HSE06 predicts that a sheet of GeP (space group C2/m) (1 layer) (remark: doubtful: the result may owe much to the strain of another method's geometry) has a calculated band gap of 2.13 eV. When bulk GeP (C2/m) is measured, the band gap is 0.9 eV.
PBE predicts that the 2H-silicon carbide(10-10) surface (space group P6<sub>3</sub>mc, #186) (5.4 Å slab, dangling bonds saturated with H) has an excess energy per unit surface area vs. the bulk and free H<sub>2</sub> molecules of -0.060 J/m2.
HSE06@PBE gives ordered CdS<sub>0.5</sub>Se<sub>0.5</sub> (space group P3m1, #156) a calculated band gap of 1.48 eV.
PBE+D3(BJ) predicts that the (001) surface of Sr2CuO4 (space group I4/mmm) (6.2 Å film) (remark: doubtful) has a near-Fermi-level density of states (DOS, window half-width ≈ 0.2 eV) of 0.430 states/eV per atom.
MS2 predicts that a neutral O interstitial in ordered AlSb<sub>0.75</sub>As<sub>0.25</sub> (space group P-43m, #215) (32-atom supercell, elemental reference states) (remark: doubtful: it includes the strain energy of another functional's geometry) has an E<sub>form</sub> of -1.99 eV.
PBE+D3(BJ) gives Mo<sub>2</sub>VS<sub>4</sub>Se<sub>2</sub> (space group Cm, #8) a V/N of 17.6 A^3/atom.
PBE gives the VFeB<sub>2</sub>(010) surface (space group Amm2, #38) (film 4.5 angstroms in thickness) a WF of 4.44 eV.
PBEsol predicts that the tin(II) fluoride(111) surface (space group Fm-3m, #225) (film 6.7 angstroms in thickness) has a specific surface energy of 0.06 J/m2.
PBEsol+D3 predicts that 2H-gallium antimonide (remark: doubtful: the gap is so narrow that the bands may be crossed or inverted) has a calculated smallest direct gap of 0.079 eV. When GaSb (P63mc) is measured, the band gap is 0.84 eV (nanostructure, monochromated valence EELS onset).
WC predicts that LaSb2 (space group Cmce) has a calculated band gap of 0.00 eV. As measured, it has a band gap of 0 eV (a metal, no gap).
r2SCAN gives the (001) surface of ThB12 (space group Fm-3m) (11.3 Å film) a WF of 4.96 eV.
SevenNet-0+D3(BJ) (machine-learned potential) predicts that the neutral O vacancy (site 5 of 6) in CdZn<sub>5</sub>O<sub>6</sub> (space group P3m1, #156) (36-atom supercell, elemental reference states) has an E<sub>form</sub> of 4.44 eV.
optB86b-vdW gives a neutral Li interstitial in zinc-blende BeSe (space group F-43m) (54-atom cell, Se-rich) (remark: doubtful: it includes the strain energy of another functional's geometry) an E<sub>form</sub> of 1.43 eV.
PBEsol+D3 predicts that ordered BeTe<sub>0.25</sub>Se<sub>0.75</sub> (space group P-43m, #215) has a hole effective mass m<sub>h</sub>* harmonically averaged over directions of 0.316 mₑ.
PBE gives HfSSe (space group P-6m2, #187) (remark: doubtful: the average over energy may be far from the value at the Fermi level itself, and can even change the other way) a near-Fermi-level density of states (DOS, window half-width ≈ 0.4 eV) of 0.229 states/eV per atom.
HSE06 gives a sheet of BiSb<sub>3</sub>Te<sub>6</sub> (space group Cm, #8) (2 ML) a calculated smallest direct gap of 0.687 eV. Experiment gives bulk BiSb3Te6 (alloy, R-3m) a band gap of 0.17 eV (FTIR absorption edge).
PBE gives the (0001) surface of α-quartz SiO2 (space group P3121) (7.3 Å film) (remark: doubtful: it includes the strain energy of another functional's geometry) a specific surface energy of 2.19 J/m2. When SiO2 (quartz, P3121) is measured, the mean surface energy is 0.78 J/m² (powder).
PBE predicts that the RuMnO<sub>4</sub>(010) surface (space group Cmmm, #65) (film 9.6 angstroms in thickness) (remark: doubtful: the cells may be in different spin or electronic states, so their differences needn't come from the stated change) has a specific surface energy of 0.83 J/m2.
HSE06@PBE predicts that the orthorhombic lead dichloride(100) surface (film 15.1 angstroms in thickness) has an ionisation energy of 6.43 eV.
PBEsol predicts that the In<sub>2</sub>GaPAs<sub>2</sub>(11-20) surface (space group P3m1, #156) (film 6.3 angstroms in thickness) has an ionisation energy of 5.11 eV.
MACE-MPA-0 (machine-learned potential) predicts that a sheet of WTiTe<sub>2</sub>Se<sub>2</sub> has a mixing enthalpy ΔH<sub>mix</sub> with respect to WTiTe<sub>4</sub> and WTiSe<sub>4</sub> in the same 2D structure of -4.916 meV/atom.
HSE06 gives Sn3GeO8 (space group P2) a calculated largest energy gap near the Fermi level of 3.024 eV and a calculated occupied-unoccupied gap of 3.024 eV.
PBE gives ScAlO3 (space group R3c) a calculated band gap of 4.67 eV.
PBEsol gives the R-niobia(100) surface (film 19.3 angstroms in thickness) a specific surface energy of 0.77 J/m2.
PBEsol predicts that a W-for-Zr substitution in ordered Zr<sub>0.5</sub>Ti<sub>0.5</sub>N (space group R-3m, #166) (1 in every 7 substituted) has a near-Fermi-level density of states (DOS, window half-width ≈ 0.4 eV) of 0.396 states/eV per atom.
r2SCAN+rVV10 gives TiSSe (space group R3m, #160) a ⟨v<sub>F</sub>⟩ of 1.927 10⁵ m/s.
MACE-MPA-0 (machine-learned potential) predicts that a Cl-for-S substitution (site 1 of 2) in SnSTe (space group P3m1, #156) (1 in every 8 substituted) (remark: doubtful: it includes the strain energy of another functional's geometry) has a substitution energy E<sub>sub</sub> of -0.68 eV.
PBE+D3(BJ) gives Mo2ReS3Se3 (space group Cm) an a of 12.57 Å, a b-axis lattice constant of 3.186 Å, a unit cell dimension c of 9.644 Å, a density of 7.194 g/cm³, an average distance from each atom to its closest neighbor of 2.435 Å and an angle β between the conventional lattice vectors a and c of 121.8 °.
PBEsol predicts that SnSe2O6 (space group P21/c) has a formation energy of -1.13 eV atom⁻¹.
PBEsol gives Ge substituting for In in Cu2InGaO4 (space group P-3m1) (1 in 4) a calculated largest energy gap near the Fermi level of 0.203 eV and a calculated occupied-unoccupied gap of 0.000 eV.
PBE predicts that ordered BeSi<sub>0.75</sub>Ge<sub>0.25</sub>AsP (space group Cm, #8) has an average distance from Ge to its 4 nearest neighbors of 2.420 Å and an average distance from Si to its 4 nearest neighbors of 2.349 Å.
LDA predicts that the neutral O self-interstitial in ordered Mg<sub>0.75</sub>Zn<sub>0.25</sub>O (space group R-3m, #166) (32-atom supercell, elemental reference states) (remark: doubtful: it includes the strain energy of another functional's geometry) has an E<sub>form</sub> of 1.47 eV.